{"formula": "PbFe2SnO6", "sg": "R3", "xc": "PBE", "unit-cell parameter a [angstrom]": 5.460, "c lattice constant [angstrom]": 14.40, "density ρ [g cm⁻³]": 7.150, "⟨dNN⟩ [angstrom]": 2.023}
{"formula": "palladium ditelluride (PdTe2)", "case": "isolated sheet", "xc": "r2SCAN", "E_vac − E_CBM [eV]": 3.86}
{"formula": "Hf2P3I3", "sg": "Pm", "case": "under biaxial strain of +0.8% in the (001) plane", "xc": "PBE+D3(BJ)", "calculated band gap Eg [eV]": 0.00}
{"formula": "GeSi3O8", "sg": "C2", "case": "uniaxial [010] strain of +2.4%, laterally clamped", "xc": "rigid-ion Morse (force field)", "strain energy [meV/atom]": 1.181, "uniaxial stress (+ tensile, − compressive) [GPa]": 1.087}
{"formula": "Y3Sc2AlN6", "sg": "P3m1", "case": "P3m1 chemical order, 29% hetero-pairs", "xc": "PBE", "unit-cell parameter a [angstrom]": 3.301, "c lattice constant [angstrom]": 16.03, "density ρ [g cm⁻³]": 5.132, "⟨dNN⟩ [angstrom]": 2.306}
{"formula": "sodium zinc orthosilicate (Na2ZnSiO4)", "sg": "C222_1", "xc": "MACE-MPA-0 (machine-learned potential)", "heat of formation [eV/atom]": -2.27}
{"formula": "zinc-blende gallium arsenide", "sg": "F-43m", "case": "+3% (001) biaxial strain, out-of-plane dimension fixed", "xc": "GFN1-xTB (tight binding)", "remark": "without LO-TO splitting", "highest phonon wavenumber at q = 0 (without LO–TO splitting) [cm⁻¹]": 192, "experimental value": "unstrained GaAs (F-43m): highest zone-centre phonon = 269.1 cm⁻¹ (polycrystal, 295 K, micro-Raman)"}
{"formula": "Ba2ZrSnO6", "sg": "P4/mmm", "case": "+1.5% strain applied along the [001] axis", "xc": "PBEsol", "remark": "without LO-TO splitting", "highest phonon wavenumber at q = 0 (without LO–TO splitting) [cm⁻¹]": 667}
{"formula": "V2CoNiSi8", "sg": "R3m", "case": "under biaxial strain of +2% in the (0001) plane", "xc": "PBEsol", "density of states within about 0.4 eV of the Fermi energy [states/eV per atom]": 0.488}
{"formula": "LiSrLaHf3O9", "sg": "P3m1", "xc": "HSE06", "calculated direct band gap [eV]": 5.363}
{"formula": "CuGe2SnO5", "sg": "P3m1", "case": "under biaxial strain of +0.5% in the (0001) plane", "xc": "rev-vdW-DF2", "out-of-plane strain ε⊥ for the (0001) orientation [%]": -0.596}
{"formula": "SiCO4", "sg": "P2", "case": "under biaxial strain of +1.5% in the (001) plane", "xc": "PBEsol", "remark": "without LO-TO splitting", "highest phonon wavenumber at q = 0 (without LO–TO splitting) [cm⁻¹]": 1251}
{"formula": "tungsten disulfide (WS2)", "sg": "P6_3/mmc", "case": "under biaxial strain of +1.2% in the (0001) plane", "xc": "PET-MAD-S 1.6+D3(BJ) (machine-learned potential)", "strain energy [meV/atom]": 5.337, "avg. in-plane stress (+ = tension) [GPa]": 3.922}
{"formula": "Pd2In3", "sg": "P-3m1", "case": "on the lattice of Ni2In3", "xc": "r2SCAN", "calculated band gap Eg [eV]": 0.00}
{"formula": "In3Ga3P5As", "sg": "P3m1", "xc": "PET-MAD-S 1.6 (machine-learned potential)", "elastic stiffness constant C44 [GPa]": 31.68}
{"formula": "Cu2ZnTiS4", "sg": "I-4", "xc": "PBE", "remark": "doubtful: it includes the strain energy of another functional's geometry", "ΔE relative to I-42m [meV/atom]": -1.13}
{"formula": "ZrTiH2", "sg": "Pmmm", "xc": "SevenNet-0 (machine-learned potential)", "volume [Å³/atom]": 11.4}
{"formula": "SnSiO4", "sg": "Cmmm", "case": "under biaxial strain of +2.4% in the (010) plane", "xc": "PBE", "strain energy [meV/atom]": 22.41, "avg. in-plane stress (+ = tension) [GPa]": 14.43}
{"formula": "RbVMnO6", "sg": "Imma", "case": "+2.25% (100) biaxial strain, out-of-plane dimension fixed", "xc": "LDA", "magnetic moment [Bohr magnetons per atom]": 0.11}
{"formula": "Ta2NbMoC4", "sg": "C2/m", "case": "-0.75% biaxial strain in the (100) plane", "xc": "PBEsol", "unit-cell parameter a [angstrom]": 10.40, "lattice constant b [angstrom]": 3.095, "c lattice constant [angstrom]": 5.383, "density ρ [g cm⁻³]": 11.65, "⟨dNN⟩ [angstrom]": 2.186, "shortest center-to-vertex distance in the Mo coordination polyhedron [angstrom]": 2.202}
{"formula": "AlNO4", "sg": "P3121", "xc": "r2SCAN", "effective mass of electrons [mₑ]": 0.57}
{"formula": "Li2AgIn", "sg": "F-43m", "xc": "vdW-DF-C09", "heat of formation [eV/atom]": -0.27}
{"formula": "CdSnS2", "sg": "R3m", "case": "+1.5% strain applied along the [1-100] axis", "xc": "PBE+D3(BJ)", "unit-cell parameter a [angstrom]": 4.103, "c lattice constant [angstrom]": 22.44, "density ρ [g cm⁻³]": 4.545, "⟨dNN⟩ [angstrom]": 2.546, "shortest center-to-vertex distance in the Cd coordination polyhedron [angstrom]": 2.453, "longest Cd–X distance (X = first-shell neighbor) [angstrom]": 2.454}
{"formula": "TaIrAl2", "sg": "I-4m2", "case": "+1.2% uniaxial strain along [110]", "xc": "PBEsol", "average lateral strain [%]": -0.323}